First-principles data

| crystal | space group | system | experiment | theory | remark | result |
|---|---|---|---|---|---|---|
| ZnMo3O7 | R3 | - | - | HSE06 hybrid DFT | - | calculated band gap E_g 1.89 eV |
| calcium chromite (CaCr2O4) | Pmma | - | - | r2SCAN+U | - | calculated band gap E_g 3.26 eV |
| Be9BO9N (11-2) | Cm | - | - | r2SCAN meta-GGA | may be polar | surface energy γ 1.69 J m⁻² |
| wurtzite-kesterite copper zinc germanium sulfide | - | - | - | r2SCAN meta-GGA | - | shear elastic modulus 37 GPa; elastic modulus 97 GPa |
| CaBi2SiO6 | Cmc2_1 | - | - | r2SCAN meta-GGA | - | net magnetic moment μ 0.00 μB/atom |
| CrSn3P4 | C2/m | - | - | r2SCAN+rVV10 | - | density 5.00 g/cm³; E_hull (compound itself excluded from the hull) 176 meV per atom; cohesive energy E_c 3.57 eV atom⁻¹; N(E_F) 0.40 per eV per atom |
| Cu3VS3 | P2 | - | - | r2SCAN+rVV10 | - | maximum atomic magnetic moment μ_max 2.15 μB; μ_0M 0.00 T; absolute value of the spin polarization at E_F 0.00 %; lowest energy among non-FM spin configurations, referenced to FM -72 meV per magnetic atom |
| MnPtAl2 | P4/mmm | - | - | r2SCAN meta-GGA | - | density 9.03 g/cm³; E_hull (compound itself excluded from the hull) 123 meV per atom; cohesive energy E_c 4.68 eV atom⁻¹; N(E_F) 0.40 per eV per atom |
| lanthanum nickel manganite (La2NiMnO6) | P-1 | - | La2NiMnO6 (B-site ordered monoclinic double perovskite, P21/c): saturation moment per atom = 0.425 μB (ceramic, 10 K, SQUID-VSM magnetometry); La2NiMnO6 (double perovskite): ordered moment = 3 μB (ceramic, for Mn, neutron diffraction) | r2SCAN+U | - | maximum atomic magnetic moment μ_max 2.58 μB; μ_0M 0.16 T; lowest energy among non-FM spin configurations, referenced to FM -46 meV per magnetic atom |
| SrBiCl5 | Pca21 | no spin | - | r2SCAN+rVV10 | - | V/N 25.1 Å³ per atom |
| Ta2O5 | I41/amd | - | Ta2O5 (phase not stated): cohesive energy = 7.16 eV per atom (atomization enthalpy at 298 K, from measured heats, thermochemical cycle); Ta2O5 (rhombic): density = 8.2 g/cm³ | r2SCAN+rVV10 | - | density 7.63 g/cm³; cohesive energy E_c 7.53 eV atom⁻¹ |
| PtSb2S4 | C2/m | - | - | r2SCAN+rVV10 | - | density 5.35 g/cm³; E_hull (compound itself excluded from the hull) 77 meV per atom; cohesive energy E_c 3.73 eV atom⁻¹ |
| ZnCo3Fe7GeO16 | Cm | - | - | r2SCAN+U | - | formation enthalpy -1.61 eV atom⁻¹ |
| CsPbBi | Pnma | - | - | r2SCAN meta-GGA | - | V/N 50.9 Å³ per atom |
| Lu2FeCoC2 | P-4m2 | double counting: fixed, bands: r2scan, kelvin: 600 | - | r2SCAN+DMFT at 600 K with a fixed double counting, paramagnetic | - | E_g (DMFT, paramagnetic) 0.0 eV; largest long-lived local moment of the paramagnet along a single axis from dynamical mean-field theory 1.01 μB; largest instantaneous local magnetic moment along one axis from DMFT 1.92 μB |
| Co9Ge | R32 | double counting: fixed, bands: r2scan, kelvin: 600 | - | r2SCAN+DMFT at 600 K with a fixed double counting, paramagnetic | - | E_g (DMFT, paramagnetic) 0.0 eV; largest long-lived local moment of the paramagnet along a single axis from dynamical mean-field theory 0.72 μB; largest instantaneous local magnetic moment along one axis from DMFT 1.58 μB |